First-principles data

1. CuLuO₂ (space group R-3m), uniaxial strain ∥ [1-100]: -0.8%: MACE-MPA-0 (machine-learned potential) volume per atom 14.6 Å³/atom
2. TaGaF3 (space group Pm-3m): PBEsol (remark: doubtful: a missing or small moment may come from starting with too little spin, or none) heat of formation -1.43 eV atom⁻¹
3. Cd₄Se₄SnTe (space group R3m), (0001) in-plane biaxial strain of +0.8%: BEEF-vdW calculated bandgap energy 0.00 eV
4. chlorothiazide (C₇H₆ClN₃O₄S₂) (space group P1): r2SCAN+D3(BJ) compression modulus 18 GPa
5. CsCl-type RhIn (space group Pm-3m), +1.5% uniaxial strain along [111]: SevenNet-l3i5 (machine-learned potential) volume per atom 17.1 Å³/atom; vs experimental value: unstrained RhIn (Pm-3m): volume 16.32 Å³/atom (diffraction)
6. HgIn₄P₄Te (space group R3m): HSE06 heat of formation -0.29 eV atom⁻¹
7. Ga₂Mo (space group P6₂22), (0001) in-plane biaxial strain of +1.5%: r²SCAN strain perpendicular to the (0001) plane -0.588 %
8. C₂H₈ZnN₂O₄Te₂ (space group P2₁/c), under 8 GPa pressure: r²SCAN (remark: doubtful) electron effective mass m* 0.89 mₑ